[DFT (PBEsol)] IrCoGe2 in P21: volume = 13 Å³ per atom
[HSE06 hybrid DFT] Al4PAs3 in Amm2, point defect v(Al)^{0} (next to 4 As), 64-atom cell: computed widest gap near the Fermi level = 0.997 eV, computed gap between filled and empty levels = 0.605 eV, largest spin moment on one atom = 0.268 μB
[r2SCAN meta-GGA] Co2PtTiAl4 in Amm2: density of states within about 0.4 eV of the Fermi level = 0.611 states/eV per atom
[DFT (PBEsol)] GaFeMnAs in P21, (001)-oriented surface, 14.1 Å film: work function = 4.5 eV
[r2SCAN meta-GGA] InAl2Sb3 in Imm2, (010) surface, 20.2 Å film: ionization potential = 4.9 eV
[WC] SnGeO4 in Cmmm, (010)-oriented surface, 6.6 Å film: electron affinity = 6.3 eV
[DFT (PBE)] Mo2SeS3 in Cm, two-dimensional structure, 2 layers: computed band gap = 1.0 eV [lab value: Mo2SeS3 (alloy, P63/mmc): optical gap = 1.79 eV (1 layer, photoluminescence)]
[PBE+D3] Hg2MgTe3 in I-4m2: volume = 34 Å³ per atom
[r2SCAN+D3(BJ)] ZrHfSe2Te2 in P3m1, point defect Bi(Te) (next to 3 Zr), 12.5% Bi: density of states within about 0.4 eV of the Fermi level = 0.224 states/eV per atom
[SCAN] VNbTi2Si8 in C222: density of states within about 0.4 eV of the Fermi level = 0.303 states/eV per atom
[r2SCAN meta-GGA] W2MoN3 in R32, point defect P(N), 1 in 12: lattice constant a = 5.023 Å, lattice constant c = 8.691 Å, mean distance from the doped site to its 6 nearest neighbours = 2.348 Å, change in volume per atom = 3.987 %
[PET-OMat-S (machine-learned potential)] LaCeH4 in R-3m: formation energy = -0.6 eV per atom
[MACE-MPA-0 (machine-learned potential)] SnSi3 in R3m, point defect v(Si)^{0} (next to 3 Si and 1 Sn), 28-atom cell, Si-rich: formation energy = 1.4 eV
[DFT (PBE)] HgZnSeTe in R3m, (11-20)-oriented surface, 6.6 Å film: computed band gap = 1.1 eV
[DFT-LDA] Sb4Se3STe2 in Pm: formation energy = -0.3 eV per atom
[DFT (PBEsol)] Zn3S2Se in Imm2, (100)-oriented surface, 3.9 Å film: computed band gap = 2.7 eV
[AM05] TaSiAs in P4/nmm, point defect Ge(Si), 1 in 8 (remark: doubtful: it includes the strain energy of another functional's geometry): substitution energy = 0.6 eV
[r2SCAN meta-GGA] GaThSi in I-4m2: density of states within about 0.2 eV of the Fermi level = 0.648 states/eV per atom
[HSEsol] AlBiS3 in P3m1, two-dimensional structure, 2 layers: computed band gap = 1.1 eV
[HSE06@PBE] ZnMgSe2, slab cut parallel to the (11-20) plane, about 10 Å thick, with Te for the outermost Se: computed smallest direct gap = 3.146 eV
[DFT (PBE)] FeNi in P4/nmm, (110)-oriented surface, 5.3 Å film: mean distance to the nearest neighbour = 2.468 Å, distance between the film's outermost nuclei = 3.539 Å, shortest distance between two atoms = 2.450 Å
[DFT (PBE)] CoNiGe2 in Pmc21, (010) surface, 5.9 Å film: mean distance to the nearest neighbour = 2.309 Å, distance between the film's outermost nuclei = 4.494 Å, shortest distance between two atoms = 2.291 Å
[DFT (PBEsol)] TiS in P-6m2, (11-20)-oriented surface, 9.7 Å film: density of states within about 0.2 eV of the Fermi level = 0.896 states/eV per atom
[r2SCAN meta-GGA] Pt4Ni2Si3 in Amm2 (remark: doubtful: it includes the strain energy of another functional's geometry): formation energy = -0.6 eV per atom
[DFT (PBEsol)] Ga5InP3SbAs2 in Pm: formation energy = -0.3 eV per atom
[r2SCAN meta-GGA] Al2PAs in R3m, (11-20) surface, 15.8 Å film: ionization potential = 5.8 eV
[rev-vdW-DF2] TlAuI4 in P21/c (remark: doubtful: the gap is so narrow that the bands may be crossed or inverted): computed band gap = 0.1 eV
[PET-MAD-S 1.6 (machine-learned potential)] Al2RhIr in P4/mmm, point defect v(Al)^{0}, 32-atom cell, from the pure elements: formation energy = 2.6 eV
[DFT (PBE)] wurtzite AlP in P63mc, (11-20)-oriented surface, 15.5 Å film: electron affinity = 3.8 eV
[r2SCAN+rVV10] SnGeSiN4 in P21/m, point defect Ga(Sn), 1 in 4: net spin moment of the cell = 1 μB, largest spin moment on one atom = 0.246 μB
[TPSS] hcp Pd in P63/mmc (remark: doubtful): density of states within about 0.4 eV of the Fermi level = 1.673 states/eV per atom
[MACE-MPA-0 (machine-learned potential)] Al12Mn in Im-3, (001)-oriented surface, 11.1 Å film: surface energy = 1.1 J/m²